{"compound": "RbGaH4", "space_group": "F-43m", "system": "+1% biaxial strain in the (111) plane", "method": "r2SCAN+D3(BJ)-ATM", "remark": "without LO-TO splitting", "top optical phonon [cm-1]": 1873}
{"compound": "MgZnCuInS4", "space_group": "I-4", "system": "+4.5% shear strain between [001] and [110]", "method": "r²SCAN", "static permittivity": 8.8}
{"compound": "barium zinc oxide", "space_group": "P3₁21", "method": "HSE", "calculated smallest direct gap [eV]": 3.962}
{"compound": "GaGeMn", "space_group": "Fmmm", "method": "r²SCAN", "volume [Å³/atom]": 15.7}
{"compound": "Ti2CoAl3", "space_group": "P4/mmm", "method": "r²SCAN", "volume [Å³/atom]": 14.4}
{"compound": "ZnO2", "space_group": "Pa-3", "method": "SevenNet-l3i5 (machine-learned potential)", "volume [Å³/atom]": 10.1}
{"compound": "Cd₂MgS₄Zn", "space_group": "Pm", "method": "AM05+U+SOC", "mean electron mass [m_e]": 0.18}
{"compound": "Co₂SnTi", "space_group": "Fm-3m", "system": "at the lattice parameters of HfCo₂Sn", "method": "r²SCAN", "remark": "without LO-TO splitting", "top optical phonon [cm-1]": 192}
{"compound": "Al₅C₃N", "space_group": "P6₃mc", "system": "-1% (0001) biaxial strain", "method": "HSE", "calculated band gap [eV]": 1.71, "experiment": "unstrained Al5C3N (alloy, P63/mmc): band gap = 2.2 eV"}
{"compound": "NbNi₃", "space_group": "Pm-3n", "method": "r2SCAN+rVV10", "energy of formation [eV/atom]": -0.20, "experiment": "NbNi3 (Pmmn): formation enthalpy = -130 kJ/mol, or -0.33 eV per atom (give or take 0.049, by calorimetry)"}
{"compound": "TiMo2Pt2Al3", "space_group": "P4mm", "method": "GGA-PBEsol", "volume [Å³/atom]": 14.9}
{"compound": "α-stannous sulfide", "space_group": "Pnma", "system": "-1.5% (001) biaxial strain", "method": "HISS", "remark": "without LO-TO splitting", "top optical phonon [cm-1]": 312}
{"compound": "RbNaZnF6", "space_group": "P312", "method": "GGA-PBEsol", "remark": "doubtful: a missing or small moment may come from starting with too little spin, or none", "energy of formation [eV/atom]": -1.94}
{"compound": "AgAuK₂S₂", "space_group": "C2/m", "method": "WC", "mean electron mass [m_e]": 0.35}
{"compound": "Al₂GaSb₃", "space_group": "P3m1", "system": "at 8 GPa", "method": "GLLB-SC", "calculated smallest direct gap [eV]": 1.595}
{"compound": "C₂Hf₃O", "space_group": "P-3m1", "method": "RPA@r2SCAN", "energy of formation [eV/atom]": -1.61}
{"compound": "Ge₃Si₅", "space_group": "R3m", "system": "uniaxial [0001] strain of +1.6%, laterally clamped", "method": "GGA-PBEsol", "lowest optical phonon at the zone centre (negative if imaginary) [cm⁻¹]": 59.35}
{"compound": "BeS₂Zn", "space_group": "P-4m2", "method": "GGA-PBEsol", "lowest optical phonon at the zone centre (negative if imaginary) [cm⁻¹]": 144.2, "mean electronic relative permittivity": 5.749, "long-wavelength refractive index (mean over directions)": 2.398, "birefringence (extraordinary less ordinary index)": 0.026}
{"compound": "MoW₃", "space_group": "Pm-3n", "method": "PBEsol+DMFT", "largest lasting moment of a d shell in the paramagnet [μB]": 0.047, "largest instantaneous moment of a d shell [μB]": 1.742, "mass enhancement of the quasiparticles": 1.028}
{"compound": "Ag₂Al₂Cu₃", "space_group": "C2/m", "system": "uniaxial [001] strain of -3%, laterally clamped", "method": "r²SCAN", "mean distance to the nearest neighbour [Å]": 2.513, "shortest distance from Al to its first shell of neighbours [Å]": 2.502, "longest distance from Al to its first shell of neighbours [Å]": 2.966}
{"compound": "Ge₂IrMg₄Rh", "space_group": "P-6m2", "method": "optB88-vdW", "volume [Å³/atom]": 17.5}
{"compound": "Cd3SnS2Se2", "space_group": "Cmmm", "method": "rev-vdW-DF2", "energy of formation [eV/atom]": -0.55}
{"compound": "As₆Ga₅In₃P₂", "space_group": "R3m", "system": "at 3 GPa", "method": "r²SCAN", "lattice constant a [Å]": 4.026, "lattice constant c [Å]": 79.48, "density [g/cm³]": 5.377, "mean distance to the nearest neighbour [Å]": 2.440, "shortest distance from P to its first shell of neighbours [Å]": 2.342, "longest distance from P to its first shell of neighbours [Å]": 2.521}
{"compound": "La₃O₈Y", "space_group": "Cm", "method": "r²SCAN", "remark": "without LO-TO splitting", "top optical phonon [cm-1]": 894}
{"compound": "Ta2CrCo", "space_group": "Fm-3m", "method": "LAK", "density of states within about 0.2 eV of the Fermi level [states/eV per atom]": 0.556, "mean Fermi velocity [10⁵ m/s]": 3.041, "spin polarisation near the Fermi level [%]": 65.79, "largest spin moment on one atom [μB]": 1.625}
{"compound": "BaCaSe2", "space_group": "P63/mmc", "method": "r²SCAN", "volume [Å³/atom]": 30.9}
{"compound": "anti-ReO3-type trisodium nitride", "method": "HISS", "remark": "without LO-TO splitting", "top optical phonon [cm-1]": 398}
{"compound": "CuZn₂Zr₃", "space_group": "P4mm", "method": "GGA-PBEsol", "lowest optical phonon at the zone centre (negative if imaginary) [cm⁻¹]": 82.61, "resistivity from phonons at 300 K (in the basal plane) [μΩ cm]": 51.84, "resistivity from phonons at 300 K (along c) [μΩ cm]": 61.17, "electron-phonon coupling constant λ": 0.621, "electrons' mean free path at 300 K [nm]": 3.581}
{"compound": "NaLaSe2", "space_group": "P-3m1", "method": "r²SCAN", "calculated band gap [eV]": 2.53}
{"compound": "Cu₆MoNb", "space_group": "P4/mmm", "method": "GGA-PBEsol", "lowest optical phonon at the zone centre (negative if imaginary) [cm⁻¹]": 27.76, "resistivity from phonons at 300 K (in the basal plane) [μΩ cm]": 38.05, "resistivity from phonons at 300 K (along c) [μΩ cm]": 34.00, "electron-phonon coupling constant λ": 0.372, "electrons' mean free path at 300 K [nm]": 4.535}
{"compound": "Ag₄InTe₈Y₃", "space_group": "C2/m", "method": "MACE-MPA-0 (machine-learned potential)", "remark": "doubtful", "shear modulus (Hill average) [GPa]": 6.55, "Young's modulus (Hill average) [GPa]": 18.30, "Poisson's ratio (Hill average)": 0.397, "longitudinal speed of sound in a polycrystal [km/s]": 2.771, "transverse speed of sound in a polycrystal [km/s]": 1.147, "elastic Debye temperature [K]": 114.7}
{"compound": "Al₅As₆Ga", "space_group": "P-4m2", "method": "GGA-PBEsol", "remark": "without LO-TO splitting", "top optical phonon [cm-1]": 386}